[hybrid DFT (HSE06)] lithium bismuthate (space group R-3c, rhombohedral): computed E_g (direct) = 1.732 eV [experimental value: LiBiO3 (Pccn): optical gap = 1.63 eV (diffuse reflectance)]
[DFT (PBE)] LiAlO2 (space group P63/mmc): computed E_g (direct) = 3.916 eV
[GW (G0W0 from PBE)] WSSe (space group P-3m1) (remark: doubtful): computed E_g (direct) = 2.398 eV [experimental value: WSSe (alloy, P63/mmc): optical gap = 1.77 eV (1 layer, micro-photoluminescence peak)]
[RPBE] In2PAs (space group Pmn21) (remark: doubtful: the gap is so narrow that the bands may be crossed or inverted): computed E_g (direct) = 0.031 eV
[PBE0@PBE] lithium cadmium tin sulfide (Li2CdSnS4) (space group Pmn21, orthorhombic): computed E_g (direct) = 3.744 eV [experimental value: band gap = 3.26 eV (powder, diffuse reflectance)]
[optB88-vdW] barium zirconium titanium oxide (Ba3ZrTi2O9) (space group P4mm, tetragonal), +3% uniaxial deformation along [100], cell otherwise fixed: computed E_g (direct) = 2.003 eV
[HSE06@PBE] Mo4Te7S (space group Cm, monoclinic), (001) plane strained biaxially by +3%: computed E_g (direct) = 1.219 eV
[revPBE] Cd4Se3Te (space group P3m1), -2.4% biaxial strain in the (0001) plane (remark: doubtful: the gap is so narrow that the bands may be crossed or inverted): computed E_g (direct) = 0.034 eV
[HSE06@PBE] Bi2Sb2S3Te3 (space group Cm), +2% biaxial strain in the (010) plane: computed E_g (direct) = 0.953 eV
[hybrid DFT (HSE06)] SrSn3O4, sheet: computed E_g (direct) = 2.277 eV
[B3LYP] zinc telluride (space group F-43m, cubic): computed E_g (direct) = 2.189 eV [experimental value: band gap = 2.2 eV (sphalerite)]
[DFT (r2SCAN)] barium zirconium titanium oxide (Ba2ZrTiO6) (space group P4/mmm, tetragonal), (001) plane strained biaxially by +1%: computed E_g (direct) = 2.701 eV
[DFT (r2SCAN)] B4N3P (space group Cm), -1.5% biaxial strain in the (001) plane: computed E_g (direct) = 2.084 eV
[r2SCANh] In6SbAs5 (space group P3m1, trigonal), -3% uniaxial deformation along [0001], cell otherwise fixed (remark: doubtful: the run may have ended in a false, metastable or unconverged electronic or spin state): computed E_g (direct) = 0.166 eV
[GW (G0W0 from PBE)] rutile titanium(IV) oxide, uniaxial [100] strain of +2%: computed E_g (direct) = 3.314 eV [experimental value: unstrained TiO2 (rutile, P42/mnm): smallest direct gap = 3.2 eV]
[HSE06@PBE] InKP2S7 (space group C2, monoclinic), (001) plane strained biaxially by -2.25%: computed E_g (direct) = 2.992 eV
[hybrid DFT (HSE06)] indium gallium aluminum nitride (In2GaAlN4) (space group Pm, monoclinic): computed E_g (direct) = 1.902 eV
[RPBE] SnGeSi2O8 (space group Pmmm, orthorhombic): computed E_g (direct) = 1.598 eV
[PBE0@PBE] zinc monoselenide (space group P6222, hexagonal): computed E_g (direct) = 2.328 eV [experimental value: ZnSe (zincblende, F-43m): band gap = 2.82 eV (0 K)]
[GW (G0W0 from PBE)] Ti3SiO8 (space group C2/m, monoclinic), (001) plane strained biaxially by -1%: computed E_g (direct) = 3.009 eV
[GW (G0W0 from PBE)] BC2N (space group P2221, orthorhombic): computed E_g (direct) = 3.538 eV
[hybrid DFT (HSE06)] sodium metatantalate (space group R3c, rhombohedral): computed E_g (direct) = 4.161 eV [experimental value: NaTaO3 (perovskite, Pnma): band gap = 4.0 eV (approximate)]
[DFT (r2SCAN)] Cd5ZnS5Se (space group P2): computed E_g (direct) = 1.531 eV
[SCAN] CdHfO3 (space group Cm): computed E_g (direct) = 2.729 eV